Computed values

Within LDA, CuAgZr₂Si₄ (space group P-4m2, no. 115) is found to have an average volume per atom of 15.5 Å^3/atom.
Experimentally, unstrained TiO2 (P42/mnm) has a volume of 10.40 Å³/atom (diffraction). bronze-phase TiO₂ (uniaxial strain ε = -3% along [010]) was studied in GFN1-xTB (tight binding), where its average volume per atom equals 10.5 Å^3/atom.
SnCdSe2 (space group P4/mmm) was studied in PET-OMAD-S (machine-learned potential), where its average volume per atom equals 24.1 Å^3/atom.
Na4IrO4 (space group I4/m) (-3.6% uniaxial strain along [110]) was studied in PBE, where its average volume per atom equals 13.6 Å^3/atom.
Ge₃C₂S₂ (space group P3, no. 143) (biaxial ε_∥ = +2%, (0001) plane) was studied in PBEsol, where its average volume per atom equals 19.5 Å^3/atom.
Within PET-OMat-S (machine-learned potential), AcN (space group P63mc) is found to have an average volume per atom of 25.2 Å^3/atom.
Hf₂SSe₂Te (space group P3m1, no. 156) (biaxial ε_∥ = -1.2%, (0001) plane) was studied in PBE+D3(BJ), where its average volume per atom equals 24.1 Å^3/atom.
Ge₂Si₉C (space group P3m1, no. 156) was studied in PBE+D3, where its average volume per atom equals 19.2 Å^3/atom.
ReMoS₂Te₂ (space group Imm2, no. 44) (biaxial ε_∥ = +1%, (010) plane) was studied in r²SCAN, where its average volume per atom equals 22.4 Å^3/atom.
Within PET-OMat-S (machine-learned potential), Al₂Ti₄CN (space group P-3m1, no. 164) (at 7.5 GPa) is found to have an average volume per atom of 13.0 Å^3/atom.
TaCrC2 (space group P4/mmm) was studied in r²SCAN, where its average volume per atom equals 10.4 Å^3/atom.
Experiment gives H2O (I41/amd) a volume of 6.20 Å³/atom (diffraction). Within SevenNet-0+D3(BJ) (machine-learned potential), ice VIII (H₂O) is found to have an average volume per atom of 6.2 Å^3/atom.
Within PBEsol, ZrHfSr₂N₄ (space group C2/m, no. 12) (uniaxial strain ε = +3% along [100]) is found to have an average volume per atom of 14.4 Å^3/atom.
When GaP (F-43m) is measured, the volume is 20.24 Å³/atom (diffraction). Within GFN1-xTB (tight binding), wurtzite GaP (space group P6₃mc, no. 186) is found to have an average volume per atom of 22.5 Å^3/atom.
In the lab, Ge (Fd-3m) shows a volume of 22.64 Å³/atom (298 K, diffraction). α-Ge was studied in r²SCAN, where its average volume per atom equals 22.9 Å^3/atom.
Within r²SCAN, Pb7C (space group Amm2) is found to have an average volume per atom of 33.0 Å^3/atom.
SnSi₂Ge₃ (space group P3m1, no. 156) (at 3 GPa) was studied in GFN1-xTB (tight binding), where its average volume per atom equals 23.7 Å^3/atom.
Within r²SCAN, NbMo2 (space group P-3m1) is found to have an average volume per atom of 16.5 Å^3/atom.
K2BrI (space group P4/mmm) was studied in CHGNet 0.3.0 (machine-learned potential), where its average volume per atom equals 36.8 Å^3/atom.
WSnCu₂O₆ (space group R-3, no. 148) was studied in LAK, where its average volume per atom equals 11.2 Å^3/atom.
SnSiO₄ (space group Cmmm, no. 65) (biaxial ε_∥ = +1.5%, (001) plane) was studied in rigid-ion Morse (force field), where its average volume per atom equals 10.3 Å^3/atom.
Within BLYP, Nb₂Zr₂HfN₅ (space group I4mm, no. 107) (at 10 GPa) is found to have an average volume per atom of 11.6 Å^3/atom.
Measurements on unstrained Li2O (Fm-3m) find a volume of 8.18 Å³/atom (diffraction). Within MACE-MPA-0+D3(BJ) (machine-learned potential), Li₂O (space group Fm-3m, no. 225) (biaxial ε_∥ = -0.8%, (111) plane) is found to have an average volume per atom of 7.9 Å^3/atom.
Within PBE, ZnMgO₂ (space group P-1, no. 2) is found to have an average volume per atom of 9.9 Å^3/atom.
Within PBE, NiCo₃Si₈ (space group R-3m, no. 166) (biaxial ε_∥ = +3%, (0001) plane) is found to have an average volume per atom of 13.4 Å^3/atom.
Measurements on GaCo (Pm-3m) find a volume of 11.92 Å³/atom (diffraction). Within PW91, B2 GaCo is found to have an average volume per atom of 12.0 Å^3/atom.
Pb₃CuZr₅ (space group P6₃/mcm, no. 193) (biaxial ε_∥ = -0.5%, (10-10) plane) was studied in EAM (force field), where its average volume per atom equals 26.8 Å^3/atom.
Ca2Mg4PBi3 (space group Cm) was studied in LDA, where its average volume per atom equals 26.7 Å^3/atom.
As measured, MoTaN (P4/nmm) has a volume of 12.34 Å³/atom (diffraction). MoTaN (space group R3m, no. 160) was studied in LDA, where its average volume per atom equals 12.3 Å^3/atom.
As measured, unstrained VO2 (P42/mnm) has a volume of 9.77 Å³/atom (diffraction). tetragonal rutile VO₂ (biaxial ε_∥ = +2.4%, (110) plane) was studied in PBEsol, where its average volume per atom equals 10.0 Å^3/atom.
InYN₂ (space group P4/mmm, no. 123) (at 3 GPa) was studied in rSCAN, where its average volume per atom equals 13.4 Å^3/atom.
Within MACE-MPA-0 (machine-learned potential), Ag9In2Sb (space group P2/m) is found to have an average volume per atom of 19.4 Å^3/atom.